Calculations on TlP2 (P21/c) with r2SCAN+rVV10 yield a mean atomic volume of 25.3 A^3/atom. Calculations on a random alloy of Gd0.5Bi1.5Sn2O7 (Fd-3m) with r2SCAN (remark: The cell didn't keep the structure that is given, since the atoms of one kind of site moved 0.29 Å together, so its values are those of a distorted form) yield a mean atomic volume of 13.7 A^3/atom. Calculations on TlCd$_2$InCl$_8$ (C2/m, monoclinic) with r2SCAN+rVV10 yield a mean atomic volume of 27.3 A^3/atom. Calculations on a disordered solid solution of Sr$_{1.833}$Ba$_{0.167}$Ti$_6$O$_{13}$ (C2/m, monoclinic) with r2SCAN+U yield a mean atomic volume of 12.4 A^3/atom. Calculations on Zr5Pd9P7 (Amm2) with r2SCAN yield a mean atomic volume of 15.7 A^3/atom. Measurements on Zr5Pd9P7 (Amm2) find a volume of 15.57 Å³/atom (diffraction). Calculations on Ta$_6$C$_3$N (R3, rhombohedral) with r2SCAN yield a mean atomic volume of 12.7 A^3/atom. With r2SCAN, we obtain for LaY15O24 (C2) a mean atomic volume of 15.1 A^3/atom. With r2SCAN, we obtain for HfZr$_3$O$_8$ (I$\bar{4}$2m, tetragonal) a mean atomic volume of 11.2 A^3/atom.